{"formula": "Sn₂ReMnNd₂", "sg": "P-4m2, #115", "xc": "DFT-r2SCAN", "remark": "doubtful", "total magnetic moment per atom [μB per atom]": 1.62}
{"formula": "TlFe₃Ge₂", "sg": "P6/mmm, #191", "xc": "DFT (LDA)", "remark": "not the ground state", "total magnetic moment per atom [μB per atom]": 0.70}
{"formula": "Pt₃NiCo₄", "sg": "Cm, #8", "case": "fixed Co₄PdPt₃ cell", "xc": "DFT-PBEsol", "total magnetic moment per atom [μB per atom]": 1.16}
{"formula": "CuUP₂", "sg": "I4/mmm, #139", "case": "(001) in-plane biaxial strain of +4.5%", "xc": "HSE12s", "total magnetic moment per atom [μB per atom]": 0.51, "expt.": "unstrained CuUP2 (I4/mmm): saturation moment per atom 0.245 μB (single crystal, magnetisation)"}
{"formula": "MnMgSi", "sg": "P4/nmm, #129", "case": "+2.4% strain along the [001] axis, no transverse cell relaxation", "xc": "DFT-r2SCAN", "total magnetic moment per atom [μB per atom]": 0.84}
{"formula": "CrAsS₄", "case": "2D sheet, fixed CrPS₄ cell", "xc": "rev-vdW-DF2", "total magnetic moment per atom [μB per atom]": 0.50}
{"formula": "ScFe2Ga4", "sg": "I4/mmm", "case": "at 6 GPa", "xc": "DFT-r2SCAN", "total magnetic moment per atom [μB per atom]": 0.63}
{"formula": "MgCoO2", "sg": "P4/mmm", "xc": "TM", "remark": "not the ground state", "total magnetic moment per atom [μB per atom]": 0.58}
{"formula": "MnScCl₅", "sg": "C2/c, #15", "case": "up-up-down-down magnetic structure", "xc": "DFT-PBEsol", "total magnetic moment per atom [μB per atom]": 0.00}
{"formula": "EuHf3Mn4Ge4", "sg": "Pm", "xc": "PBE+U", "total magnetic moment per atom [μB per atom]": 0.00}
{"formula": "FeGa", "sg": "Pm-3m", "xc": "rSCAN", "total magnetic moment per atom [μB per atom]": 1.11}
{"formula": "RuCa₂SbO₆", "sg": "C2/m, #12", "xc": "DFT-HSE06", "total magnetic moment per atom [μB per atom]": 0.10}
{"formula": "CoIrLaCa", "sg": "Amm2, #38", "xc": "HSE12s", "total magnetic moment per atom [μB per atom]": 0.45}
{"formula": "Ir₂MnTa", "sg": "Pmmm, #47", "xc": "DFT-r2SCAN", "remark": "not the ground state", "total magnetic moment per atom [μB per atom]": 0.11}
{"formula": "MnFe3Pd3Ni", "sg": "Pmm2", "xc": "DFT-PBEsol", "total magnetic moment per atom [μB per atom]": 1.72}
{"formula": "CoIr₂", "sg": "C2/m, #12", "xc": "DFT-PBEsol", "remark": "doubtful: two programs disagree under PBEsol", "total magnetic moment per atom [μB per atom]": 0.55}
{"formula": "Co₂IrZr₃", "sg": "P-3m1, #164", "xc": "GAM", "total magnetic moment per atom [μB per atom]": 0.45}
{"formula": "PdPt₂Ni₈Mn", "sg": "Amm2, #38", "xc": "DFT-HSE06", "total magnetic moment per atom [μB per atom]": 1.06}
{"formula": "NpB₆", "sg": "P4/mmm, #123", "xc": "DFT-PBEsol", "total magnetic moment per atom [μB per atom]": 0.00}
{"formula": "Co₇Cu₅", "sg": "P3m1, #156", "xc": "MGGAC", "total magnetic moment per atom [μB per atom]": 1.08}
{"formula": "VHf₂S₂Se₄", "sg": "P-3m1, #164", "case": "-1.6% [0001] uniaxial strain", "xc": "r2SCAN+D3(BJ)+SOC", "total magnetic moment per atom [μB per atom]": 0.12}
{"formula": "Ga₄Co₈NbTa₃", "sg": "Pm-3m, #221", "case": "magnetic moments reversed on every other (111) plane", "xc": "DFT-r2SCAN", "total magnetic moment per atom [μB per atom]": 0.00}
{"formula": "Al₂AgCo₆", "sg": "Fmmm, #69", "xc": "DFT-r2SCAN", "total magnetic moment per atom [μB per atom]": 1.04}
{"formula": "Fe₁₅Mn", "sg": "Pm-3m, #221", "xc": "DFT-PBEsol", "total magnetic moment per atom [μB per atom]": 2.03}
{"formula": "AlCo₄Ti₃", "sg": "P4/mmm, #123", "xc": "SCAN", "remark": "doubtful", "total magnetic moment per atom [μB per atom]": 0.37}
{"formula": "Ni₃PdPtFe₅", "sg": "Amm2, #38", "xc": "DFT-r2SCAN", "total magnetic moment per atom [μB per atom]": 1.75}
{"formula": "GaMn₄Sr₂Si₃", "sg": "Amm2, #38", "xc": "DFT-r2SCAN", "total magnetic moment per atom [μB per atom]": 0.96}
{"formula": "NiSr₂O₃I", "sg": "P4/nmm, #129", "xc": "DFT-PBEsol", "total magnetic moment per atom [μB per atom]": 0.13}
{"formula": "Sn₂Fe₃", "sg": "R-3m, #166", "case": "at 3 gigapascals", "xc": "DFT-PBEsol", "total magnetic moment per atom [μB per atom]": 1.18, "expt.": "Sn2Fe3 (R-3m) at ambient pressure: net moment 1.18 μB/atom (roughly, at 5 K)"}
{"formula": "LiCo₂Si", "sg": "Fm-3m, #225", "case": "fixed Co₂FeSi cell", "xc": "vdW-DF", "total magnetic moment per atom [μB per atom]": 0.00}
{"formula": "FeAsO4", "sg": "I41/a", "case": "at 6 GPa", "xc": "r2SCAN+rVV10", "total magnetic moment per atom [μB per atom]": 0.83}
{"formula": "Ni2CoGaO6", "sg": "R3", "case": "+3% biaxial strain in the (0001) plane", "xc": "DFT-HSE06", "total magnetic moment per atom [μB per atom]": 0.20}